Ta2NbVC3 (#160) (at 10 GPa) was studied in GGA-PBEsol, where its ΔV/V equals -3.369 %. Within r²SCAN, delafossite AgAlO2 (#166) is found to have an effective mass of electrons of 0.49 m0. Within WC, AgFeMnO4 (#74) (remark: not the ground state) is found to have a density of states N(E) averaged over approximately E_F ± 0.4 eV of 0.536 states/eV per atom, a spin polarisation in the vicinity of the Fermi level of -13.61 % and a maximum local spin moment of 3.489 μB. NiAgIn4 (#97) (+0.5% biaxial strain in the (001) plane) was studied in r²SCAN, where its cell volume per atom equals 20.3 Å3/atom. Within GGA-PBE, BaCu2PBr (#107) (+2% biaxial strain in the (001) plane) is found to have a lattice strain Δd/d_0 of the (001) planes of -0.722 %. Within MACE-MPA-0 (machine-learned potential), GeSi3 (#115) is found to have a VRH shear modulus G of 45.68 GPa, a Young's modulus (Voigt–Reuss–Hill average) of 115.1 GPa, a stiffness matrix element C11 of 150.7 GPa, a stiffness matrix element C12 of 27.99 GPa, a stiffness matrix element C13 of 59.93 GPa and a stiffness matrix element C33 of 122.3 GPa. Within r²SCAN, Pt2Ni6GeSi7 (Pm) (at 15 GPa) is found to have a density of states N(E) averaged over approximately E_F ± 0.4 eV of 0.248 states/eV per atom. Within DFT-LDA, Ni2SiO4 (Fd-3m) is found to have a magnetic moment per atom of 0.57 μ_B/atom. Within GGA-PBEsol, Na2O (Pn-3m) (remark: without LO-TO splitting) is found to have a highest-frequency Γ mode without LO–TO splitting of 432 cm-1. NiCrO4 (#63) (-1% uniaxial strain along [100]) was studied in r²SCAN, where its largest Ni–ligand distance in the first coordination shell equals 2.027 angstrom and its mean lateral strain ε_lat equals 0.418 %. A sheet of BiGe2SbS5 (+2.25% biaxial strain in its plane) was studied in GGA-PBE (remark: doubtful), where its EA equals 5.29 eV. Within GGA-PBEsol, HgZnOS (#156) is found to have an a of 3.574 angstrom, a cell length c of 6.428 angstrom, a theoretical density of 7.335 g/cm3 and a mean NN distance of 2.188 angstrom. Within GGA-PBEsol, YGa2 (#191) (+3% uniaxial strain along [0001]) is found to have a lowest optical phonon frequency at Γ (imaginary shown as negative) of 19.51 cm-1. Within PET-MAD-S 1.6 (machine-learned potential), T-La2CuO4 (I4/mmm) is found to have a cell volume per atom of 13.3 Å3/atom. Measurements on La2CuO4 (Cmce) find a volume of 13.58 Å³/atom (diffraction). CaRu2HfO6 (R32) (on the lattice of CaAl2HfO6) was studied in GGA-PBEsol, where its magnetic moment per atom equals 0.12 μ_B/atom. Within GGA-PBEsol, ZnAl2 (#164) is found to have a cell volume per atom of 15.6 Å3/atom.